## As4Se4 (tetraarsenic tetraselenide) (P21/c, no. 14)
hybrid DFT (HSE06) results
calculated min. direct gap: 2.15 eV
calculated fundamental gap including spin–orbit effects: 1.78 eV
expt.: As4Se4 (amorphous): optical gap 1.55 eV (298 K, glass; edge at 15% transmission, 0.178 cm thick (absorption about 8 cm-1), optical transmission)

## BaAuO2 (C2/m)
hybrid DFT (HSE06) results
calculated min. direct gap: 2.99 eV

## Ag2 Cd1 S1 Sn1 Te3 (Cm, no. 8)
hybrid DFT (HSE06) results
calculated min. direct gap: 0.66 eV

## La4 Mg1 O12 Ti3 (P-1, no. 2)
hybrid DFT (HSE06) results
calculated min. direct gap: 1.84 eV
crystal density: 6.16 g/cc
energy relative to competing phases: 3 meV atom⁻¹

## Na3OBr (trisodium oxybromide) (Pm-3m, no. 221)
hybrid DFT (HSE06) results
calculated min. direct gap: 3.44 eV

## Mg5 Nb4 O15 (P-3c1, no. 165)
hybrid DFT (HSE06) results
calculated min. direct gap: 3.88 eV
calculated fundamental gap including spin–orbit effects: 3.81 eV

## Mg1 O6 Ru2 (P42/mnm, no. 136)
DFT (r2SCAN) results
calculated min. direct gap: 0.35 eV

## BaZrGe3O9 (P-6c2)
DFT (r2SCAN) results
calculated min. direct gap: 4.56 eV

## Mg3 S2 Se1 (P-3m1, no. 164)
HSEsol results
calculated min. direct gap: 3.91 eV
calculated fundamental gap including spin–orbit effects: 2.78 eV
crystal density: 3.30 g/cc
energy relative to competing phases: 11 meV atom⁻¹

## Ba2Zn2B6O13 (P-1)
hybrid DFT (HSE06) results
calculated min. direct gap: 6.27 eV

## As1 Cu1 Pt1 S2 (Cmc21, no. 36)
r2SCANh results
calculated min. direct gap: 1.03 eV
crystal density: 7.60 g/cc
energy relative to competing phases: -47 meV atom⁻¹
expt.: As1 Cu1 Pt1 S2 (daomanite, Ama2): density 7.57 g/cm³

## Al2 Ga1 N3 (Cm, no. 8)
hybrid DFT (HSE06) results
calculated min. direct gap: 4.68 eV
expt.: Al2 Ga1 N3 (alloy, P63mc): band gap 4.87 eV (film, optical transmittance and reflectance)

## Ag2 Cd1 Se3 Si1 Te1 (Cm, no. 8)
hybrid DFT (HSE06) results
calculated min. direct gap: 1.25 eV
calculated fundamental gap including spin–orbit effects: 1.17 eV
crystal density: 5.48 g/cc
energy relative to competing phases: 39 meV atom⁻¹

## Cu1 O1 Se1 Y1 (P4/nmm, no. 129)
HSEsol results
calculated min. direct gap: 2.46 eV
calculated fundamental gap including spin–orbit effects: 2.37 eV
crystal density: 6.45 g/cc
energy relative to competing phases: -33 meV atom⁻¹
expt.: optical gap 2.58 eV (polycrystal, bulk sample), optical gap 2.58 eV (tetragonal, powder, direct, diffuse reflection)

## YIn(PO4)2 (I-4m2)
hybrid DFT (HSE06) results
calculated min. direct gap: 5.32 eV
calculated fundamental gap including spin–orbit effects: 5.32 eV
crystal density: 4.73 g/cc
energy relative to competing phases: 38 meV atom⁻¹

## Ag2 In2 S3 Se1 (C2, no. 5)
hybrid DFT (HSE06) results
calculated min. direct gap: 1.35 eV